Simulation summary

HSEsol run on tetragonal ordered Cd0.25Zn0.75Te (I-42m) finished: formation energy from the elements = -0.57 eV atom⁻¹
linear response in PBEsol run on cubic ThMg2 (Fd-3m) finished: electron-phonon coupling constant λ = 0.62
HSE run on monoclinic TlAuS2 (P21/c) finished: computed lowest direct bandgap = 1.01 eV
r²SCAN run on triclinic CsP3O8 (P1) finished: formation energy from the elements = -2.25 eV atom⁻¹
HSE run on KMoF4 (Fdd2) finished: computed energy gap = 4.13 eV
GGA-PBE run on monoclinic SnC2O4 (C2/c) finished: mass per unit volume = 2.87 g/cm^3, formation energy with respect to competing phases = 76 meV per atom, cohesive energy of the solid = 5.68 eV atom⁻¹
r²SCAN+U run on tetragonal CuMn2O4 (I41/a) finished: mean atomic volume = 10.5 Å^3/atom [experimental value: CuMn2O4 (Fd-3m): volume = 10.25 Å³/atom (diffraction)]
r²SCAN run on orthorhombic Lu6NiTl2 (Immm) finished: net magnetic moment μ = 0.00 μ_B/atom
r²SCAN run on rhombohedral Lu3IrO6 (R-3) finished: formation energy from the elements = -3.04 eV atom⁻¹
r²SCAN+D3 run on cubic SiH4 (P213) finished: mass per unit volume = 0.76 g/cm^3, formation energy with respect to competing phases = 12 meV per atom
r²SCAN+rVV10 run on Pb2PtI6 (P21/c) finished: computed energy gap = 1.61 eV
r²SCAN+rVV10 run on LaNbN2I2 (I4mm) finished: mean atomic volume = 25.5 Å^3/atom